Computed values

## MnFe2Ni2 in P4/mmm
PET-OMat-S (machine-learned potential) results
single-crystal elastic constant C44: 125.7 GPa

## MgBi2SnO6 in R3
MACE-MPA-0 (machine-learned potential) results
single-crystal elastic constant C44: 37.28 GPa
polycrystalline Poisson's ratio ν (Hill average): 0.302
aggregate compressional wave velocity VP: 4.182 km s⁻¹
transverse sound velocity vt of the polycrystalline aggregate: 2.226 km s⁻¹
Debye temperature from elastic wave velocities: 308.8 K

## Zn4SSe2Te in P3m1
PET-OMat-S (machine-learned potential) results
single-crystal elastic constant C44: 20.91 GPa
polycrystalline Poisson's ratio ν (Hill average): 0.295
aggregate compressional wave velocity VP: 4.192 km s⁻¹
transverse sound velocity vt of the polycrystalline aggregate: 2.262 km s⁻¹
Debye temperature from elastic wave velocities: 259.9 K

## Zn2STe in P3m1
Stillinger-Weber (force field) results
single-crystal elastic constant C44: 28.07 GPa
polycrystalline Poisson's ratio ν (Hill average): 0.330
aggregate compressional wave velocity VP: 5.376 km s⁻¹
transverse sound velocity vt of the polycrystalline aggregate: 2.708 km s⁻¹
Debye temperature from elastic wave velocities: 312.2 K

## Cu
DFT (PBEsol) results
single-crystal elastic constant C44: 91.76 GPa
expt.: C44 = 75.8 GPa (fcc, single crystal, listed beside 0 K calculations)

## Ga3Al3PAs5 in P3m1
GFN1-xTB (tight binding) results
single-crystal elastic constant C44: 24.57 GPa

## wurtzite BeTe in P63mc
PBE+D3 results
remark: doubtful
single-crystal elastic constant C44: 32.23 GPa

## ordered ZnSe0.5Te0.5 in R3m
PET-MAD-S 1.6+D3(BJ) (machine-learned potential) results
single-crystal elastic constant C44: 23.63 GPa
polycrystalline Poisson's ratio ν (Hill average): 0.294
aggregate compressional wave velocity VP: 4.033 km s⁻¹
transverse sound velocity vt of the polycrystalline aggregate: 2.178 km s⁻¹
Debye temperature from elastic wave velocities: 247.2 K

## WSO6 in P4/mmm
MACE-MPA-0 (machine-learned potential) results
single-crystal elastic constant C44: 87.56 GPa
polycrystalline Poisson's ratio ν (Hill average): 0.234
aggregate compressional wave velocity VP: 8.506 km s⁻¹
transverse sound velocity vt of the polycrystalline aggregate: 5.013 km s⁻¹
Debye temperature from elastic wave velocities: 727.5 K

## MgCu7S6Se2 in P3m1
PET-MAD-S 1.6 (machine-learned potential) results
single-crystal elastic constant C44: 14.43 GPa
polycrystalline Poisson's ratio ν (Hill average): 0.394
aggregate compressional wave velocity VP: 4.845 km s⁻¹
transverse sound velocity vt of the polycrystalline aggregate: 2.026 km s⁻¹
Debye temperature from elastic wave velocities: 257.8 K

## WSe3 in Pm-3m
RPBE results
single-crystal elastic constant C44: 18.09 GPa
polycrystalline Poisson's ratio ν (Hill average): 0.312
aggregate compressional wave velocity VP: 4.477 km s⁻¹
transverse sound velocity vt of the polycrystalline aggregate: 2.342 km s⁻¹
Debye temperature from elastic wave velocities: 246.4 K

## RuCoAl2 in P4mm
MACE-MPA-0 (machine-learned potential) results
single-crystal elastic constant C44: 120.2 GPa
polycrystalline Poisson's ratio ν (Hill average): 0.244
aggregate compressional wave velocity VP: 6.965 km s⁻¹
transverse sound velocity vt of the polycrystalline aggregate: 4.054 km s⁻¹
Debye temperature from elastic wave velocities: 574.5 K

## BaYbPI in R3m
MACE-MPA-0+D3(BJ) (machine-learned potential) results
single-crystal elastic constant C44: 31.87 GPa

## MgLa2GeO6 in P4/mmm
SevenNet-l3i5 (machine-learned potential) results
single-crystal elastic constant C44: 78.62 GPa
polycrystalline Poisson's ratio ν (Hill average): 0.264
aggregate compressional wave velocity VP: 6.587 km s⁻¹
transverse sound velocity vt of the polycrystalline aggregate: 3.729 km s⁻¹
Debye temperature from elastic wave velocities: 540.0 K

## rock-salt ZrN in Fm-3m
r2SCAN meta-GGA results
single-crystal elastic constant C44: 124.7 GPa
polycrystalline Poisson's ratio ν (Hill average): 0.251
aggregate compressional wave velocity VP: 8.096 km s⁻¹
transverse sound velocity vt of the polycrystalline aggregate: 4.667 km s⁻¹
Debye temperature from elastic wave velocities: 672.5 K
expt.: C44 = 138 GPa (rock salt), Poisson's ratio = 0.26, Debye temperature = 515 K (B1, calorimetric, computed per mole of metal atoms only, low-temperature specific heat)

## WNb in Pm-3m
DFT (PBE) results
single-crystal elastic constant C44: 67.06 GPa
polycrystalline Poisson's ratio ν (Hill average): 0.346
aggregate compressional wave velocity VP: 5.017 km s⁻¹
transverse sound velocity vt of the polycrystalline aggregate: 2.434 km s⁻¹
Debye temperature from elastic wave velocities: 317.1 K